Simulation summary

1. La-Fe-Au compound La₆FeAu₂ in P2₁/c: r2SCAN ΔHf -0.32 eV atom⁻¹
2. SrGa₂Te₄ (strontium gallium telluride) in I4/m: r2SCAN+rVV10 mean atomic volume 33.6 Å³ per atom [measured: SrGa2Te4 (Cccm): volume 32.54 Å³/atom (diffraction)]
3. Zr-Ir-Pd-Zn compound Zr₃Ir₂PdZn₃ in P-62m: r2SCAN ε2^inter(3 eV) 15, ε2^inter(5 eV) 9.7
4. Li₂CrO₂F in P-3m1: r2SCAN+U electron effective mass mn* (density of states) 13 m₀, CB effective density of states at 300 K 1.2e+21 cm^-3, ΔE to next CB (same spin) 0.00 eV, hole eff. mass 7.0 m₀, valence-band density-of-states effective mass 14 m₀, effective DOS Nv (T = 300 K) 1.3e+21 cm^-3